First-principles data

r²SCAN gives NaLaC2O6 (space group Pmc21) a computed band gap of 4.75 eV. r²SCAN gives the (301) surface of CuTa2 (space group I4/mcm) a work function of 4.03 eV. r2SCAN+U gives Ti16Fe12ZnCa3O48 (space group P1) a density of 4.74 g/cm³ and an energy above competing phases of 48 meV/atom. r²SCAN gives Ga6Pt4La (space group P-6m2) a volume of 17.3 Å³ per atom. r²SCAN gives Zn4RbP3 (space group P4/mmm) an energy of formation of -0.41 eV per atom. r²SCAN predicts that InNi2Sc2 (space group P4/mbm) has an energy of the cheapest swap of two unlike atoms of 1.55 eV. r²SCAN predicts that the (102) surface of MoUC2 (space group Pnma) has an adsorption energy of H by r2SCAN of -0.64 eV, an adsorption energy of OH by r2SCAN of -1.983 eV and an adsorption energy of H less that of OH by r2SCAN of 1.34 eV. r²SCAN gives Fe4Ag (space group Fmmm) a density of 8.42 g/cm³, an energy above competing phases of 164 meV/atom, a cohesive energy of 4.14 eV/atom and a states at Fermi level of 0.56 per eV per atom. r²SCAN gives a neutral S vacancy in Sc6GeS5 (space group C2/m) a change of the net moment by a vacancy of 0.00 μB. r2SCAN, against HSE06's band edges predicts that interstitial Cl (Cl_i) in Zr7Sr2O16 (space group R-3) has a defect's donor level, below the conduction-band bottom of 3.96 eV, a defect's acceptor level, above the valence-band top of 1.71 eV and a defect's deepest level, from the nearer band edge of 1.71 eV. r²SCAN gives the (100) surface of InAl4Sb5 (space group Imm2) a surface energy of 0.60 J/m². r²SCAN gives Al3La2Si (space group P6/mmm) (elements: metals) an energy of the cheapest swap of two unlike atoms of 0.11 eV. r²SCAN gives the (112) surface of MgPdAl6 (space group P4/mmm) a surface energy of 1.04 J/m². r²SCAN gives Tc2Nb3 (space group P4/mmm) a volume of 16.4 Å³ per atom. r²SCAN gives Ga2Nb3 (space group P4/mbm) a volume of 16.8 Å³ per atom. In experiments on it, the volume is 16.77 Å³/atom (diffraction). r²SCAN predicts that Ba4NaB10O18ClF2 (space group P21/c) has a density of 3.91 g/cm³, an energy above competing phases of -2 meV/atom and a cohesive energy of 6.40 eV/atom. r2SCAN+rVV10 gives the (001) surface of Ga2Hg5Se8 (space group I-4m2) a surface energy of 0.32 J/m². r2SCANh gives Ga16Ag16Te7SeS24 (space group C2) an energy of formation of -0.58 eV per atom. r2SCAN+rVV10 predicts that yttrium indium oxide (space group P63cm) has a bulk modulus of 162 GPa. r²SCAN predicts that Ba3LaO4 (space group C2/m) has a volume of 19.9 Å³ per atom. r²SCAN gives Ag16Cu8NiO32P7 (space group P1) a largest atomic moment of 0.59 μB and a magnetisation of 0.01 T. r²SCAN predicts that the (151) surface of CuHf2Ge4 (space group Cmcm) has a work function of 4.42 eV. r²SCAN predicts that the (010) surface of OsMo2B2 (space group Pnnm) has a work function of 5.12 eV. r²SCAN predicts that RbNi2F6 (space group Fd-3m) has a shear modulus of 33 GPa and a Young's modulus of 86 GPa.